Computed values

DFT (PBE) run on ordered Hf0.4Zr0.6Se2 (No. 12), -0.75% [010] uniaxial strain finished: lattice constant a = 12.72 Å, lattice constant b = 4.965 Å, lattice constant c = 12.10 Å, density = 7.046 g/cm³, mean distance to the nearest neighbour = 2.691 Å, shortest distance from Hf to its first shell of neighbours = 2.650 Å
PBE+D3(BJ) run on β-GaSe, P63/mmc starting geometry finished: calculated band gap = 0.8 eV [experiment: band gap = 1.98 eV (295 K, optical absorption)]
DFT (LDA) run on Hf2TiVN4 (No. 65), (001) in-plane biaxial strain of +2% finished: calculated band gap = 0.0 eV
LAK run on CoPd (No. 164) finished: calculated band gap = 0.0 eV [experiment: Pd0.5Co0.5 (alloy): band gap = 0 eV (metallic, no gap)]
GW (G0W0 from PBE) run on GeO (No. 129) finished: calculated band gap = 1.3 eV
GW (G0W0 from PBEsol) run on Li9P2N (R-3m) finished: calculated smallest direct gap = 2.243 eV
DFT (PBE) run on Li4SrS2Br2 (P4/mmm) finished: density = 2.621 g/cm³, mean distance to the nearest neighbour = 2.558 Å, lattice constant a = 4.457 Å, lattice constant c = 10.82 Å, mean distance from the S site to its 4 nearest neighbours = 2.358 Å
DFT (PBEsol) run on NaTaN2 (No. 166) finished: lattice constant a = 3.111 Å, lattice constant c = 16.92 Å, density = 8.146 g/cm³, mean distance to the nearest neighbour = 2.200 Å [experiment: a = 3.13, c = 17.013 Å (293 K, powder X-ray diffraction)]